DFT results

Compound	Space group	System	Method	Remark	Result	observed
SnMgO2	P4mm	at 4 GPa	LDA	-	V/N 14.7 Å³ per atom	-
GaSnN2	R-3m	7.5 GPa	CHGNet 0.3.0 (machine-learned potential)	doubtful: it relaxed to a cell whose proportions differ from the given one's by over 8%	V/N 11.6 Å³ per atom	-
dhcp Al	P6_3/mmc	-	MACE-MPA-0 (machine-learned potential)	-	V/N 16.5 Å³ per atom	Al (Fm-3m): volume 16.41 Å³/atom (diffraction)
Ge3STe2	I4/mmm	-	LDA	-	formation energy -0.09 eV per atom	-
SrRuO3	I4/mcm	under biaxial strain of -1.6% in the (001) plane	MACE-MPA-0 (machine-learned potential)	-	strain energy E_s 3.561 meV per atom; average in-plane normal stress (+ tensile, − compressive) -2.905 GPa	-
SnSrZr2O6	Cmmm	-	r2SCAN	-	V/N 13.9 Å³ per atom	-
SnPb3Ge4	P3m1	-	PET-MAD-S 1.6 (machine-learned potential)	-	incompressibility 47 GPa	-
ordered Mn3In0.5Ga0.5C	Fm-3m	ferromagnetically ordered	r2SCAN	-	electronic density of states near the Fermi level (within about 0.2 eV) 0.429 states/eV per atom; spin polarisation in the vicinity of the Fermi level -43.09 %; largest single-site spin moment (m_max) 3.324 μ_B	-